Simulation summary

* MgSnPbAs₂ [#8]: DFT (r2SCAN) calculated band gap 0.0 eV
* Ru₅Cu [#189], constrained to the Ru₅Pt lattice: DFT (r2SCAN) calculated band gap 0.0 eV
* Pb3O4 [Pbam], +4.5% uniaxial strain along [010]: r2SCANh calculated band gap 1.9 eV; vs experimental value: unstrained Pb3O4 (red lead, P42/mbc): band gap = 2.14 eV
* CuBS2 [I-42d]: DFT (LDA) calculated band gap 1.6 eV; vs experimental value: optical gap = 3.61 eV (at an unstated temperature, by diffuse reflectance, on a powder)